Calculated properties

- Cs2MgSnTe4 [I-42m]: PET-MAD-S 1.6 (machine-learned potential) (remark: without LO-TO splitting) ω_max(Γ) 251 cm^-1
- AlPtLi2 [F-43m]: r²SCAN DOS within ~0.2 eV of E_F 0.327 states/eV per atom, average v_F 9.068 10⁵ m/s, VRH shear modulus G 40.82 GPa, Young's modulus E in the Hill approximation 106.3 GPa, elastic stiffness c11 117.3 GPa, elastic stiffness c12 75.84 GPa
- AuIr3Hf4 [Pm]: HISS calculated E_gap 0.00 eV
- CClAs [I4mm], at 1.5 GPa: rVV10 calculated minimum vertical band gap 2.216 eV
- Mg4SSe2Te [C222], +1.6% uniaxial strain along [001]: r²SCAN effective mass of electrons 0.23 m0
- L12 Co3Ta, -3% uniaxial strain along [111]: vdW-DF2 DOS within ~0.2 eV of E_F 0.903 states/eV per atom, average v_F 2.700 10⁵ m/s
- KNaLiCu3P2 [R3m]: GGA-PBEsol Debye temperature from elastic constants 303.7 K
- Sc4AsS4 [C2/m]: TPSS (remark: doubtful: it includes the strain energy of another functional's geometry) enthalpy of formation -1.92 eV/atom
- Sn2Se3 (tin sesquiselenide) [R-3m], on the lattice of Sn2Te3: MS-B86bl (remark: doubtful) DOS within ~0.2 eV of E_F 0.207 states/eV per atom
- elpasolite Cs2NaYBr6 [Fm-3m], +0.8% biaxial strain in the (001) plane: PET-OMat-S (machine-learned potential) atomic volume 38.5 Å^3/atom; vs lab value: unstrained Cs2NaYBr6 (Fm-3m): volume = 36.12 Å³/atom (diffraction)
- Sn3AuPd5 [P63/mcm]: HSE lowest Γ-point phonon frequency excluding acoustic modes (imaginary reported as negative) -32.11 cm^-1
- ZnPt2Si2 [P-3m1], at 8 GPa: r²SCAN DOS within ~0.2 eV of E_F 0.268 states/eV per atom, elastic stiffness c11 -301.6 GPa, elastic stiffness c12 773.1 GPa, elastic stiffness c13 154.1 GPa, elastic stiffness c33 184.0 GPa, elastic stiffness c44 42.37 GPa
- RhZnCl6 [R-3]: r²SCAN (remark: doubtful: it includes the strain energy of another functional's geometry) enthalpy of formation -0.81 eV/atom
- RuCo4Al5 [P4/mmm]: AM05 calculated E_gap 0.00 eV
- CdSbO2F [P21/m], +2% uniaxial strain along [010]: HSE06+D3 lattice parameter along the a axis 5.338 Å, b-axis lattice constant 4.009 Å, cell parameter along the c axis 7.376 Å, density 6.058 g/cm3, mean NN distance 2.051 Å, minimum first-shell coordination distance d_min of O 1.958 Å
- Al4CdY [F-43m]: AM05 atomic volume 19.4 Å^3/atom
- Sr4ZnCdO6 [C2/m], at 2 GPa: HSE calculated minimum vertical band gap 2.184 eV
- ZrTe5 (zirconium pentatelluride) [Cmcm], +1.5% uniaxial strain along [001]: HSE06+D3(BJ) calculated E_gap 0.00 eV; vs lab value: ZrTe5 (Cmcm): optical gap = 0.03 eV (single crystal, 3e+16 carriers per cm³, low-carrier sample A, absorption onset well above the 6 meV band gap, optical conductivity)
- Hf3PtS6Se2 [C2/m]: TM calculated E_gap 0.70 eV
- Ag2CuInS4 [I-42m], +0.8% biaxial strain in the (001) plane: GGA-PBEsol strain energy 0.417 meV atom⁻¹, mean in-plane stress σ_∥ (positive = tensile) 0.366 GPa
- AlInCaSe4 [I-4]: CAM-B3LYP calculated minimum vertical band gap 5.931 eV
- SnCu6O8 [Fm-3m], at 6 GPa: LDA (VWN) DOS within ~0.4 eV of E_F 0.431 states/eV per atom
- L10 platinum manganese: GGA-PBEsol net spin moment 0.00 μ_B/atom
- PtPdTi10 [C2/m]: GGA-PBEsol bulk modulus 138 GPa
- SnSi5 [P-3m1]: GGA-PBEsol DOS within ~0.4 eV of E_F 0.226 states/eV per atom
- Al3AgTi2 [P63/mmc]: r²SCAN atomic volume 16.2 Å^3/atom
- NbKS3 [Amm2], -2.4% uniaxial strain along [001]: GGA-PBEsol atomic volume 22.7 Å^3/atom
- ZnCoRhTa [I-4m2]: r²SCAN atomic volume 13.6 Å^3/atom
- rock-salt CdTe [Fm-3m], +1.6% uniaxial strain along [001], other dimensions held: HSE DOS within ~0.2 eV of E_F 0.325 states/eV per atom, average v_F 5.100 10⁵ m/s, strain energy 1.363 meV atom⁻¹, stress along the uniaxial loading direction (positive for tension) 1.328 GPa
- Rh2CrCa [P4/mmm], at 9 GPa: r²SCAN calculated E_gap 0.00 eV
- Ni6Rh3V2Ta [C2/m], +3% biaxial strain in the (100) plane: GGA-PBEsol DOS within ~0.4 eV of E_F 0.999 states/eV per atom, strain energy 30.96 meV atom⁻¹, mean in-plane stress σ_∥ (positive = tensile) 12.89 GPa
- CuBS2 [I-42d], -1.6% biaxial strain in the (100) plane: GGA-PBEsol atomic volume 13.6 Å^3/atom